Simulation summary

Crystal & Space group & Case & Method & Remark & Result & expt. \\
\hline
InGaSb2 & P3m1 & - & PET-OMat-S (machine-learned potential) & - & K$_0$ 39 GPa & - \\
Mo$_3$HfN$_4$ & P2/m & biaxially strained by -3% in the (001) plane & PBEsol & - & calculated band gap 0.00 eV & - \\
HfAl$_4$C$_4$ & P-3m1 & - & PBEsol & - & density of states within about 0.4 eV of the Fermi energy 0.109 states/eV per atom & - \\
cristobalite-like BPO$_4$ & - & - & PBEsol & without LO-TO splitting & top zone-centre optical mode 1099 cm^-1 & - \\
InScN$_2$ & R-3m & pressurized to 6 GPa & PBE & - & calculated lowest direct bandgap 2.838 eV & - \\
HfSeTe & P2/m & +2.4% uniaxial strain along [100] & PBE0 & - & calculated band gap 0.00 eV & - \\
ZrS$_2$ & P-3m1 & - & optB88-vdW & - & calculated lowest direct bandgap 1.377 eV & - \\
Zn2Cl3Br & P3m1 & - & LDA & - & formation enthalpy -1.35 eV atom⁻¹ & - \\
AlH3 & Pnnm & -4.5% biaxial strain in the (010) plane & PBEsol & - & calculated band gap 3.07 eV & unstrained AlH3 (R-3c): optical gap = 3.72 eV (powder, UV-vis diffuse reflectance absorption edge) \\
TiSi$_2$O$_6$ & C2 & - & MACE-MPA-0+D3(BJ) (machine-learned potential) & - & atomic volume 14.4 A^3/atom & - \\
wurtzite BN & - & -1% [1-100] uniaxial strain & GW (G₀W₀@PBE) & - & calculated lowest direct bandgap 10.43 eV & BN (hexagonal (h-BN), P63/mmc): smallest direct gap = 6.45 eV (film, doped, 300 K, photocurrent excitation spectroscopy) \\
NbPb$_2$ScO$_6$ & Amm2 & - & PBEsol & - & wavenumber of the lowest-lying optical phonon at the Brillouin zone centre (negative if imaginary) 45.74 cm^-1; average high-frequency dielectric constant 6.303; static refractive index n(0) averaged over directions 2.510 & - \\
Ti$_2$SrBaO$_6$ & P4/mmm & +1.5% [001] uniaxial strain & rigid-ion Morse (force field) & - & atomic volume 12.5 A^3/atom & - \\
Pb$_2$Ge & Fm-3m & - & PBEsol & - & formation enthalpy 0.14 eV atom⁻¹ & - \\
Sn$_4$GeSTe$_4$ & R3m & biaxially strained by +2% in the (11-20) plane & PET-OMat-S (machine-learned potential) & - & atomic volume 31.5 A^3/atom & - \\
SnSi$_5$ & P3m1 & - & PBEsol & - & atomic volume 22.2 A^3/atom & - \\